Computed values

crystal & space group & case & measured & functional & result \\
\hline
Pt2GeSi & Pm & Al substituting for Si (next to 2 Ge and 6 Pt), 12.5% Al & - & PBEsol & cell parameter a 5.665 Å; unit cell dimension b 7.286 Å; lattice parameter c 6.032 Å; mean dopant–neighbour distance over the 8 closest atoms 2.671 Å; ΔV$_{atom}$/V$_{atom}$ 0.117 % \\
GaInPAs & Cm & S incorporated on the P sublattice (next to 3 Ga and 1 In), sublattice concentration 1/8 & - & PBE & cell parameter a 15.28 Å; unit cell dimension b 4.167 Å; lattice parameter c 7.168 Å; mean dopant–neighbour distance over the 4 closest atoms 2.594 Å; ΔV$_{atom}$/V$_{atom}$ 1.016 % \\
AlGa$_3$In$_2$N$_6$ & Cm & - & - & PBE & cell parameter a 12.28 Å; unit cell dimension b 3.305 Å; lattice parameter c 7.861 Å \\
AlIn3NSb3 & R3m & C substituting for N, under +1.2% of biaxial strain in the (0001) plane (on the ordered crystal's own axes), 1 in 4 & - & PBEsol & cell parameter a 8.587 Å; lattice parameter c 10.32 Å; average distance from the impurity site to its closest neighbour 1.995 Å; ΔV$_{atom}$/V$_{atom}$ 0.106 % \\
NiPdPtFe & Pmmm & - & - & PBE & cell parameter a 3.673 Å; unit cell dimension b 3.844 Å; lattice parameter c 3.868 Å \\
GeCrTe$_3$ & - & vanadium incorporated on the Cr sublattice in a sheet, sublattice concentration 1/6 & - & PBE & cell parameter a 6.908 Å; thickness d from the bottommost to the topmost atom 3.457 Å; mean dopant–neighbour distance over the 6 closest atoms 2.799 Å; relative variation of the area per atom 0.240 % \\
Pb2ZrTiO6 & P4mm & In substituting for Pb (site 2 of 2), 1 in 8 & - & PBE & cell parameter a 3.976 Å; lattice parameter c 9.072 Å; mean dopant–neighbour distance over the 4 closest atoms 2.312 Å; ΔV$_{atom}$/V$_{atom}$ 0.252 % \\
Zn$_2$Mg$_3$O$_5$ & R-3m & - & - & PBE & cell parameter a 3.034 Å; lattice parameter c 37.00 Å \\
B$_{12}$AsP & R3m & - & - & r²SCAN & cell parameter a 6.057 Å; lattice parameter c 11.87 Å \\
SiC & Imm2 & Al substituting for Si, under -3% of biaxial strain in the (110) plane, 1 in 16 & - & PBEsol & cell parameter a 2.990 Å; unit cell dimension b 3.140 Å; lattice parameter c 4.228 Å; mean dopant–neighbour distance over the 4 closest atoms 1.949 Å; ΔV$_{atom}$/V$_{atom}$ 0.743 % \\
In2PAs & R3m & - & - & PBE & cell parameter a 4.292 Å; lattice parameter c 21.06 Å \\
TaMoS2Se2 & P3m1 & - & - & PBE+D3(BJ) & cell parameter a 3.290 Å; lattice parameter c 12.35 Å \\
CrMoW$_2$C$_4$ & Pmm2 & Re incorporated on the W sublattice (site 1 of 2), 25% Re substitution & - & r²SCAN & cell parameter a 2.872 Å; unit cell dimension b 5.555 Å; lattice parameter c 4.955 Å; mean dopant–neighbour distance over the 6 closest atoms 2.182 Å; ΔV$_{atom}$/V$_{atom}$ -0.724 % \\
Ni$_3$Pt$_2$CoFe$_2$ & C2/m & - & - & PBE & cell parameter a 8.986 Å; unit cell dimension b 5.278 Å; lattice parameter c 5.170 Å; ρ$_{calc}$ 12.18 g/cm³; mean nearest-neighbor separation 2.585 Å; lattice parameter β (conventional cell) 125.0 deg \\
Ga$_4$In$_3$P$_5$As$_2$ & Cm & - & - & r²SCAN & cell parameter a 17.61 Å; unit cell dimension b 4.025 Å; lattice parameter c 9.875 Å \\
SnSiGe$_2$ & P-4m2 & Sb incorporated on the Sn sublattice, 25% Sb substitution & - & LDA & cell parameter a 4.078 Å; lattice parameter c 5.837 Å; mean dopant–neighbour distance over the 4 closest atoms 2.646 Å; ΔV$_{atom}$/V$_{atom}$ 1.020 % \\
NiPtFe$_6$ & Fm-3m & Pd incorporated on the Ni sublattice, sublattice concentration 1/4 & - & PBE & cell parameter a 7.375 Å; mean dopant–neighbour distance over the 12 closest atoms 2.664 Å; ΔV$_{atom}$/V$_{atom}$ 1.186 % \\
Sc4AlGaN6 & C2/m & - & - & r²SCAN & cell parameter a 5.431 Å; unit cell dimension b 9.218 Å; lattice parameter c 5.430 Å; ρ$_{calc}$ 4.707 g/cm³; mean nearest-neighbor separation 2.140 Å; lattice parameter β (conventional cell) 110.6 deg \\
β-HfNI & - & - & a = 3.689, c = 31.329 Å (single crystal, single-crystal X-ray diffraction) & r2SCAN+D3(BJ) & cell parameter a 3.679 Å; lattice parameter c 31.48 Å \\
Al$_2$MgO$_4$ & Imma & F incorporated on the O sublattice (next to 2 Al and 2 Mg), 6.25% F substitution & - & PBEsol & cell parameter a 5.740 Å; unit cell dimension b 5.737 Å; lattice parameter c 8.174 Å; mean dopant–neighbour distance over the 4 closest atoms 2.116 Å; ΔV$_{atom}$/V$_{atom}$ 2.956 % \\
Mg$_3$NH$_3$ & Pm-3m & Cu incorporated on the Mg sublattice, sublattice concentration 1/12 & - & PBEsol & cell parameter a 4.165 Å; mean dopant–neighbour distance over the 6 closest atoms 2.029 Å; ΔV$_{atom}$/V$_{atom}$ -1.729 % \\
CdCuBe$_4$ & F-43m & - & - & PBE & cell parameter a 6.322 Å \\
Ti$_2$Zr$_3$N$_5$ & R-3m & - & - & PBE & cell parameter a 3.166 Å; lattice parameter c 38.52 Å \\
tetragonal HfSrO$_3$ & - & - & HfSrO3 (orthorhombic perovskite, Pnma): density = 7.6 g/cm³ & PBEsol & cell parameter a 5.715 Å; lattice parameter c 8.270 Å; ρ$_{calc}$ 7.725 g/cm³; mean nearest-neighbor separation 2.174 Å; smallest interatomic separation 2.068 Å \\